Computed values

tin germanide (SnGe7) [Amm2, orthorhombic]; rev-vdW-DF2; E_f: 0.03 eV/atom
zinc bismuth bromide (Zn2BiBr) [R-3m, rhombohedral], at a pressure of 2 GPa; LDA; volume per atom: 22.1 Å^3/atom
CuSbTe2 [R3m, rhombohedral]; GGA-PBE; density of states within about 0.2 eV of the Fermi energy: 0.357 states/eV per atom; average Fermi velocity: 3.643 10⁵ m/s
Ga7AlP8 [P3m1]; revPBE; volume per atom: 21.6 Å^3/atom
calcium titanium tin oxide (Ca2TiSnO6) [P4/mmm, tetragonal]; PBEsol+U; calculated band gap E_g: 2.24 eV
mercury zinc sulfide (HgZn3S4) [P3m1, trigonal], -0.75% equibiaxial strain in (0001); GGA-PBE (remark: doubtful); average ε_∞: 6.885; n_avg (long-wavelength limit, mean over directions): 2.624
Mn3O4 [I41/amd]; LDA (remark: not the ground state; doubtful: it relaxed to a cell whose proportions differ from the given one's by over 8%); density of states within about 0.4 eV of the Fermi energy: 0.554 states/eV per atom; spin polarisation of the electronic states near the Fermi level: -78.44 %; largest local spin magnetic moment μ_spin: 3.370 μ_B [measured: ordered moment 3.78 μB (hausmannite, for Mn, 29 K, tetrahedral A site)]
Ta2NbSe2Te4 [Cm, monoclinic]; r2SCAN+rVV10; density of states within about 0.2 eV of the Fermi energy: 0.317 states/eV per atom
Ru4Co3 intermetallic [R-3m, rhombohedral]; GGA-PBEsol; lattice parameter a: 2.598 Å; unit-cell parameter c: 43.63 Å; ρ_calc: 11.35 g/cm³; ⟨d_NN⟩: 2.548 Å
yttrium protactinium oxide (YPaO4) [I41/amd, tetragonal], +3% equibiaxial strain in (001); r2SCAN+D3(BJ) (remark: without LO-TO splitting); maximum zone-center phonon frequency (no LO-TO splitting): 648 cm-1
GeSi4 [R3m, rhombohedral], +2% strain applied along the [0001] axis; GGA-PBEsol; average strain perpendicular to the loading direction: -0.340 %
barium tantalum oxide (BaTaO3) [Pm-3m, cubic]; PET-MAD-S 1.6 (machine-learned potential); volume per atom: 13.6 Å^3/atom
MgBe3O4 [P3m1]; HSE06@PBE; calculated band gap E_g: 6.44 eV
iron aluminum oxide (FeAlO3) [R32, rhombohedral]; GGA-PBEsol; bulk modulus K: 211 GPa
cesium silver oxide (CsAgO) [I4/mmm, tetragonal], I-4m2 symmetry prior to optimization; GGA-PBE; volume per atom: 28.8 Å^3/atom [measured: volume 26.96 Å³/atom (diffraction)]
Fe2ZrSi2 [I4/mmm], -1.2% biaxial strain in the (001) plane; GGA-PBEsol; (001) out-of-plane strain: 1.294 %